W₂SO₅ (P4mm), (110) biaxial strain, ε = +1.5% by PBEsol (remark: doubtful: it relaxed to a cell whose proportions differ from the given one's by over 8%; without LO-TO splitting) → top zone-centre optical mode 1024 cm^-1
TlCoF6 (R-3) by r2SCAN (remark: doubtful: the run may have ended in a false, metastable or unconverged electronic or spin state; without LO-TO splitting) → top zone-centre optical mode 561 cm^-1
InGa₂AlSb₄ (P3m1) by LDA (remark: without LO-TO splitting) → top zone-centre optical mode 320 cm^-1
Si₂ZrTiO₈ (Cmm2) by PBEsol (remark: without LO-TO splitting) → top zone-centre optical mode 860 cm^-1
TaNb3C2Sb2 (P3m1) by PET-OMat-S (machine-learned potential) (remark: without LO-TO splitting) → top zone-centre optical mode 608 cm^-1
HfRuAl₂ (F4̄3m) by PBEsol (remark: without LO-TO splitting) → top zone-centre optical mode 339 cm^-1
WMo₅N₃ (P3m1) by PBEsol (remark: without LO-TO splitting) → top zone-centre optical mode 638 cm^-1
SnGeSi6 (Pmm2), at 4 GPa by GFN1-xTB (tight binding) (remark: without LO-TO splitting) → top zone-centre optical mode 502 cm^-1
Gd₂MnFe₂ (Immm), pressurized to 5 GPa by PET-OMat-S (machine-learned potential) (remark: without LO-TO splitting) → top zone-centre optical mode 226 cm^-1
BaBiS₃ (Imma) by HSE06 (remark: without LO-TO splitting) → top zone-centre optical mode 270 cm^-1
Ga3N2As (P63mc) by PBEsol (remark: without LO-TO splitting) → top zone-centre optical mode 618 cm^-1
BN (Fmm2), +5.4% shear deformation between [001] and [010] by rVV10 (remark: without LO-TO splitting) → top zone-centre optical mode 1322 cm^-1; vs measured: unstrained BN (hexagonal layered (h-BN), P63/mmc): highest zone-centre phonon 1365 cm⁻¹ (powder, Raman spectroscopy)